Simulation summary

## Na3Cl2Br in No. 187, biaxial ε∥ = -1.5%, (0001) plane
DFT (r2SCAN) results
volume: 23.0 Å³ per atom

## ordered Sc0.6In0.2Al0.2N in No. 8
DFT (PBE) results
volume: 11.3 Å³ per atom

## rock-salt silver fluoride
PET-OMAD-S (machine-learned potential) results
volume: 14.5 Å³ per atom
measured: volume 14.89 Å³/atom (diffraction)

## orthorhombic lanthanum yttrium oxide in No. 62, orthorhombic Pna2_1 symmetry before relaxation
DFT (PBE) results
volume: 15.5 Å³ per atom